crystal; symmetry; theory; estimated energy of the first Ce³⁺ 4f–5d absorption band [eV]
tetragonal YOF; P4/nmm, tetragonal; r2SCAN+U ΔSCF, scaled to measurement; 3.43
vaterite CaCO3; C2/c, monoclinic; PBEsol ΔSCF, scaled to measurement; 3.52
BaHfSi3O9; P-6c2, hexagonal; PBEsol ΔSCF, scaled to measurement; 3.77
CaY4Mg3Al4Hf4O24; I-4, tetragonal; r2SCAN+U ΔSCF, scaled to measurement; 3.22